{"formula": "BaMg2Sb2", "sg": "P-3m1", "case": "-1.6% biaxial strain in the (0001) plane", "xc": "PBEsol", "(0001) out-of-plane strain [%]": 1.075}
{"formula": "GaAl2P2As", "sg": "I-4m2, No. 119", "xc": "GW (G0W0 from PBE)", "calculated smallest direct gap [eV]": 2.484}
{"formula": "rhombohedral perovskite LaGaO3", "xc": "HSE06@PBE", "calculated band gap [eV]": 5.26, "expt.": "LaGaO3 (Pnma): band gap 4.4 eV"}
{"formula": "C40 NbSi2", "xc": "PBEsol", "average DOS within approximately ±0.2 eV of the Fermi level [states/eV per atom]": 0.391, "G_VRH [GPa]": 149.8, "modulus of elasticity (Hill average) [GPa]": 354.9, "elastic constant C11 [GPa]": 374.2, "elastic constant C12 [GPa]": 75.54, "elastic constant C13 [GPa]": 82.79, "expt.": "shear modulus 153.2 GPa (single crystal, resonant ultrasound spectroscopy), Young's modulus 362 GPa, C11 380.2 GPa (single crystal, resonant ultrasound spectroscopy), C12 75.9 GPa (single crystal, resonant ultrasound spectroscopy), C13 88.3 GPa (single crystal, resonant ultrasound spectroscopy)"}
{"formula": "NbRu2", "sg": "I4/mmm, No. 139", "xc": "PET-MAD-S 1.6 (machine-learned potential)", "bulk elastic modulus [GPa]": 234}
{"formula": "δ′-NbN", "sg": "P63/mmc, No. 194", "case": "under biaxial strain of -2.4% in the (0001) plane", "xc": "PBEsol", "in-plane ρ0 × λ (⊥ c) [10⁻¹⁶ Ω m²]": 26.75, "ρλ along the c-axis [10⁻¹⁶ Ω m²]": 18.71, "energy relative to the unstrained structure [meV per atom]": 29.68, "mean biaxial stress (tension positive) [GPa]": -19.69}
{"formula": "3C-SiC", "sg": "F-43m, No. 216", "case": "5 GPa", "xc": "SCAN", "hole eff. mass (directional harmonic avg.) [m0]": 0.482, "expt.": "SiC (3C, F-43m) at ambient pressure: hole mass 0.45 m_e"}
{"formula": "β1-Cu3Al", "case": "20 GPa", "xc": "EAM (force field)", "volume per atom [A^3/atom]": 10.4}
{"formula": "β-MoSi2", "sg": "P6422, No. 181", "xc": "PBEsol", "remark": "without LO-TO splitting", "highest-frequency Γ mode without LO–TO splitting [cm-1]": 417, "expt.": "MoSi2 (I4/mmm): highest zone-centre phonon 440 cm⁻¹ (Raman scattering)"}
{"formula": "ZrHf3C4", "sg": "Pmmm, No. 47", "case": "constrained to the ZrTa3C4 lattice", "xc": "MS2", "average DOS within approximately ±0.2 eV of the Fermi level [states/eV per atom]": 0.129}
{"formula": "zinc-blende BAs", "case": "under biaxial strain of -2.4% in the (001) plane", "xc": "PET-OMat-S (machine-learned potential)", "energy relative to the unstrained structure [meV per atom]": 15.86, "mean biaxial stress (tension positive) [GPa]": -7.780}
{"formula": "rock-salt SrO", "sg": "Fm-3m", "case": "-0.5% biaxial strain in the (111) plane", "xc": "PBEsol+D3", "volume per atom [A^3/atom]": 16.5, "expt.": "unstrained SrO (Fm-3m): volume 14.99 Å³/atom (diffraction)"}
{"formula": "rutile RuO2", "case": "3 GPa", "xc": "WC", "average DOS within approximately ±0.2 eV of the Fermi level [states/eV per atom]": 0.547}
{"formula": "β-cristobalite-type GeO2", "sg": "I-42d", "xc": "rev-vdW-DF2", "conduction-band effective mass [m0]": 0.48}
{"formula": "zinc-blende AlP", "case": "6 GPa", "xc": "PBEsol", "volume per atom [A^3/atom]": 19.2}
{"formula": "zinc-blende InP", "sg": "F-43m", "case": "at 4 GPa", "xc": "PBE", "hole eff. mass (directional harmonic avg.) [m0]": 0.162, "expt.": "InP (F-43m) at ambient pressure: hole mass 0.4 m_e (298 K)"}
{"formula": "TaZrC2", "sg": "I41/amd, No. 141", "xc": "PET-MAD-S 1.6 (machine-learned potential)", "volume per atom [A^3/atom]": 12.0}
{"formula": "Zn2SeTe", "sg": "P-4m2, No. 115", "case": "+3% strain applied along the [001] axis", "xc": "PBEsol", "calculated smallest direct gap [eV]": 0.822, "expt.": "unstrained ZnSe0.5Te0.5 (alloy, F-43m): band gap 2.3 eV"}
{"formula": "beta-Sn", "case": "8 GPa", "xc": "PW91", "average DOS within approximately ±0.2 eV of the Fermi level [states/eV per atom]": 0.433, "mean Fermi velocity ⟨vF⟩ [10⁵ m/s]": 13.58, "free-carrier plasma energy averaged over all directions [eV]": 9.532, "intraband plasma energy for polarisation parallel to the basal plane [eV]": 9.780, "Drude ħω_p (c-axis component) [eV]": 9.017, "orientation-averaged ρλ product [10⁻¹⁶ Ω m²]": 8.009}
{"formula": "inverse perovskite Ba3PbO", "sg": "Pm-3m, No. 221", "xc": "PET-OMAD-S (machine-learned potential)", "longitudinal sound velocity vl (polycrystalline) [km/s]": 3.261, "aggregate shear-wave velocity VS [km/s]": 1.907, "Debye temperature from elastic constants [K]": 198.2}
{"formula": "Ni3Ti2S2", "sg": "R-3m, No. 166", "xc": "PBEsol", "ΔHf [eV atom⁻¹]": -0.53}
{"formula": "W2GeSi", "sg": "P-6m2, No. 187", "xc": "PBE", "ΔHf [eV atom⁻¹]": 0.12}
{"formula": "BeCdSSe", "sg": "P3m1, No. 156", "case": "under biaxial strain of -1.5% in the (0001) plane", "xc": "PBEsol", "elastic constant C13 [GPa]": 44.82, "elastic constant C33 [GPa]": 170.4, "elastic constant C44 [GPa]": 23.29, "energy relative to the unstrained structure [meV per atom]": 3.065, "mean biaxial stress (tension positive) [GPa]": -1.649, "Poisson's ratio (Voigt–Reuss–Hill average)": 0.324}
{"formula": "SrAlSiH", "sg": "P3m1, No. 156", "case": "under biaxial strain of -0.75% in the (0001) plane", "xc": "PBEsol on HSE06 bands with spin–orbit coupling", "remark": "doubtful", "isotropic average of the electron mobility at room temperature [cm2/V·s]": 144.8, "average in-plane electron mobility at room temperature (strain plane) [cm2/V·s]": 200.1, "electron drift mobility at room temperature, perpendicular to the strain plane [cm2/V·s]": 34.10}
{"formula": "ZrSiC2", "sg": "P3m1", "case": "-1.5% biaxial strain in the (0001) plane", "xc": "r²SCAN", "calculated band gap [eV]": 0.82}
{"formula": "TaNbRu2", "sg": "P4/mmm, No. 123", "xc": "LDA", "average DOS within approximately ±0.2 eV of the Fermi level [states/eV per atom]": 0.826, "mean Fermi velocity ⟨vF⟩ [10⁵ m/s]": 4.212}
{"formula": "zinc-blende CdSe", "case": "under biaxial strain of -0.5% in the (001) plane", "xc": "RPBE", "conduction-band effective mass [m0]": 0.06, "expt.": "CdSe (F-43m): electron mass 0.119 m_e (film, doped, 10.5 nm, 4.2 K, cyclotron resonance)"}
{"formula": "Cu", "sg": "Fm-3m", "case": "-0.8% biaxial strain in the (001) plane", "xc": "r²SCAN", "in-plane ρ0 × λ (⊥ c) [10⁻¹⁶ Ω m²]": 6.547, "ρλ along the c-axis [10⁻¹⁶ Ω m²]": 6.499, "energy relative to the unstrained structure [meV per atom]": 0.534, "mean biaxial stress (tension positive) [GPa]": -1.101}
{"formula": "HfWN2", "sg": "P-6m2, No. 187", "xc": "LDA", "remark": "without LO-TO splitting", "highest-frequency Γ mode without LO–TO splitting [cm-1]": 606}
{"formula": "Al4As3Sb", "sg": "I-42m, No. 121", "xc": "PET-OMAD-S (machine-learned potential)", "elastic constant C44 [GPa]": 45.69, "Poisson's ratio (Voigt–Reuss–Hill average)": 0.264, "empirically predicted hardness HV [GPa]": 5.242, "longitudinal sound velocity vl (polycrystalline) [km/s]": 5.287, "aggregate shear-wave velocity VS [km/s]": 2.993, "Debye temperature from elastic constants [K]": 341.9}
{"formula": "NaMgAs", "sg": "P4/nmm", "xc": "PBEsol", "bulk elastic modulus [GPa]": 35}
{"formula": "LuPd2Sb", "sg": "Fm-3m, No. 225", "xc": "LAK", "volume per atom [A^3/atom]": 19.8}